First-principles data

PdAu8 in I4/mmm, no. 139 was studied in r2SCAN, where its volume equals 17.2 Å³ per atom.
Pr2PuN4 in Pbam was studied in r2SCAN, where its nearest neighbours (Pu–N) equals 1.97 Å and its nearest neighbours (Pr–N) equals 2.46 Å.
Within r2SCAN, Hf4BSe5 in C2/m, no. 12 is found to have a volume of 21.4 Å³ per atom.
Hf6AlSn in P4/mmm, no. 123 was studied in r2SCAN, where its states at the Fermi level equals 0.75 per eV per atom.
AgPtF6 in P-1, no. 2 was studied in r2SCAN, where its shear modulus equals 13.0 GPa, its Young's modulus equals 34.7 GPa, its Poisson ratio equals 0.33, its density equals 6.35 g/cm³, its hydrostatic bulk modulus equals 34.0 GPa and its universal anisotropy index equals 2.6.
Na3CrV2Se6 in C2/m, no. 12 was studied in r2SCAN, where its field gradient Vzz (Cr) equals 0.85 ×10²¹ V/m², its field gradient's asymmetry (Cr) equals 0.50, its quadrupole coupling size (Cr) equals 3.08 MHz, its highest NQR line (Cr) equals 1.61 MHz, its field gradient Vzz (V) equals -5.54 ×10²¹ V/m² and its field gradient's asymmetry (V) equals 0.90.
Within r2SCAN+rVV10 shifted to the HSE06 gap, CsScPuBr6 in C2, no. 5 is found to have a calculated onset above band gap of 0.05 eV, an onset of direct absorption at 10 per μm of 0.90 eV, a direct absorption at 589 nm of 1.1 per μm and an efficiency of an ideal solar cell 0.5 μm thick by direct absorption of 20.3 %.
TaRuIrPt in Pmmm, no. 47 was studied in r2SCAN, where its shear modulus equals 197 GPa, its Young's modulus equals 490 GPa, its Poisson ratio equals 0.24, its density equals 18.7 g/cm³, its hydrostatic bulk modulus equals 319 GPa and its universal anisotropy index equals 0.35.
Within r2SCAN, Co2Pd9Au in P4/mmm, no. 123 is found to have a magnetisation of 0.48 T and a spin polarisation at Fermi level of -53 %.
Within r2SCAN shifted to the HSE06 gap, CaCu2F6 in C2/m, no. 12 is found to have a refractive index at 589 nm (at 25° from a) of 1.42, a refractive index at 589 nm (at 59° from c) of 1.49 and a refractive index at 589 nm (along b) of 1.58.
MgNiO2 in R-3m, no. 166 was studied in r2SCAN+U, where its electron density of states mass equals 8.4 m_e, its effective density of conduction states at 300 K equals 6.1e+20 per cm³, its distance to the next conduction band of its spin equals 0.13 eV, its hole mass equals 2.8 m_e, its hole density of states mass equals 5.3 m_e and its effective density of valence states at 300 K equals 3.1e+20 per cm³.
Within r2SCAN, antifluorite Mg2Ge in Fm-3m is found to have a bulk modulus of 56 GPa. In experiments on it, the bulk modulus is 54.6 GPa (single crystal, from measured single-crystal elastic constants).
Ba2PCl in R-3m, no. 166 was studied in r2SCAN+rVV10, where its distance to the next valence band equals 0.00 eV.
Ba2La4CuPtO10 in Cmmm was studied in r2SCAN shifted to the HSE06 gap, where its onset of direct absorption at 1 per μm equals 3.38 eV, its calculated onset above band gap equals 0.04 eV, its onset of direct absorption at 10 per μm equals 5.04 eV, its direct absorption at 589 nm equals 0.00 per μm and its efficiency of an ideal solar cell 0.5 μm thick by direct absorption equals 1.6 %.
NaCo2As3O10 in P-1, no. 2 was studied in r2SCAN+U, where its shear modulus equals 35.3 GPa, its Young's modulus equals 91.0 GPa, its Poisson ratio equals 0.29, its density equals 4.37 g/cm³, its hydrostatic bulk modulus equals 68.9 GPa and its universal anisotropy index equals 0.68.
Within r2SCAN+rVV10, CsTlAgCl4 in Cmcm, no. 63 is found to have a volume of 29.6 Å³ per atom.
Within r2SCAN, V8Ga3 in C2/m, no. 12 is found to have a mean Bader charge (V) of 0.33 e and a mean Bader charge (Ga) of -0.89 e.
Within r2SCAN, Cr2Se3 in R-3c, no. 167 is found to have an electrons per atom (filled shells, Cr 3d) of 4.7, a band centre from the valence band top (filled shells, Cr 3d) of -2.67 eV, an electrons per atom (filled shells, Se 4p) of 4.6 and a band centre from the valence band top (filled shells, Se 4p) of -3.36 eV.
ZrPt5Sb in P4/mmm, no. 123 was studied in r2SCAN, where its interband ε2 (0.5 eV) equals 76, its interband ε2 (0.75 eV) equals 43, its interband ε2 (1 eV) equals 28, its interband ε2 (1.25 eV) equals 25, its interband ε2 (1.5 eV) equals 28 and its interband ε2 (2 eV) equals 32.
BaPbI4 in C2/m was studied in r2SCAN+rVV10, where its electron mass within layers equals 0.39 m_e, its electron density of states mass equals 0.70 m_e, its effective density of conduction states at 300 K equals 1.5e+19 per cm³, its distance to the next conduction band equals 0.83 eV, its hole mass equals 1.4 m_e and its hole mass within layers equals 1.3 m_e.
Mn2CuAl3 in Cmmm, no. 65 was studied in r2SCAN, where its nearest neighbours (Cu–Al) equals 2.63 Å and its nearest neighbours (Mn–Al) equals 2.63 Å.
Cr2PaNpO8 in C2, no. 5 was studied in r2SCAN+U, where its energy of formation equals -3.08 eV per atom.
Cs2ZnRu(CN)6 in Fm-3m was studied in r2SCAN, where its energy of formation equals -0.25 eV per atom.
Within r2SCAN, MgHfZnSn in Pmmm, no. 47 is found to have an electrons per atom (filled shells, Sn 5p) of 3.5 and a band centre from the Fermi level (filled shells, Sn 5p) of -3.69 eV.
Ba2SrSi6 in P6/mmm, no. 191 was studied in r2SCAN, where its absorption of a small sphere in water (400 to 700 nm) equals 23 μm²/μm³ and its absorption of a small sphere in water (700 to 1350 nm) equals 7.3 μm²/μm³.
Within r2SCAN+rVV10 shifted to the HSE06 gap, Cs2ZnGeS4 in Fddd, no. 70 is found to have a refractive index at 589 nm (along a) of 2.12, a refractive index at 589 nm (along b) of 2.00 and a refractive index at 589 nm (along c) of 2.02.
Within r2SCAN+SOC, NaPbAlF6 in P-31c, no. 163 is found to have a valence spin splitting of 0.00 meV, a valence spin splitting coefficient α of 0.00 eV Å, a conduction spin splitting of 0.00 meV and a conduction spin splitting coefficient α of 0.00 eV Å.
Within r2SCAN, Sc2ZrAlN in P4/mmm, no. 123 is found to have a mean Bader charge (Sc) of 1.44 e, a mean Bader charge (Zr) of 1.15 e, a mean Bader charge (Al) of -1.94 e and a mean Bader charge (N) of -2.08 e.
Within r2SCAN shifted to the HSE06 gap, K2W(O2)4 in R-3c, no. 167 is found to have a refractive index at long wavelengths of 1.72, an electronic permittivity of 2.97, a refractive index at 589 nm of 1.75, a birefringence at long wavelengths of 0.006, a birefringence at 589 nm of 0.005 and a Abbe number of 38.
Within r2SCAN, Y2Ni3Rh in R-3m, no. 166 is found to have a unscreened plasma energy of free electrons of 3.73 eV, a lowest plasmon of 10.58 eV, a plasmonic quality −ε1/ε2 at 633 nm of 0.06, a sunlight absorbed by an opaque piece of 38 %, a daylight through a 10 nm film of 19 % and a width of hyperbolic range of 0.00 eV.
Within r2SCAN+SOC, LaTaON2 in P21/c, no. 14 is found to have a valence spin splitting of 0.00 meV, a valence spin splitting coefficient α of 0.00 eV Å, a conduction spin splitting of 0.00 meV and a conduction spin splitting coefficient α of 0.00 eV Å.
ZnCoO3 in C2/c, no. 15 was studied in r2SCAN+U, where its net moment equals 0.00 μB per atom.